GW (G0W0 from HSE06) run on Cs2LiAlCl6 (Fm-3m), at 0.5 GPa finished: calculated band gap = 7.08 eV
DFT (PBEsol) run on LaZrCo2Si2 (P-3m1) finished: lowest optical-branch frequency at the BZ center (negative for an imaginary mode) = 91.11 cm-1
DFT (r2SCAN) run on TiSiC2 (P-4m2), -1% uniaxial strain along [001] finished: lowest optical-branch frequency at the BZ center (negative for an imaginary mode) = 152.4 cm-1
DFT (r2SCAN) run on InGa2AlP4 (I-4) finished: volume per atom = 21.6 A^3/atom
DFT (PBEsol) run on Ta2CrRuN2 (P4mm) finished: calculated band gap = 0.00 eV
r2SCAN+D3(BJ) run on PtSnTe3S (P3m1) finished: calculated band gap = 0.00 eV
DFT-LDA run on HfSeTe (P3m1), at 3 GPa finished: volume per atom = 23.7 A^3/atom
LC-ωPBE run on B1 AlN finished: calculated smallest direct gap = 13.13 eV [observed: AlN (F-43m): smallest direct gap = 5.93 eV (film, spectroscopic ellipsometry)]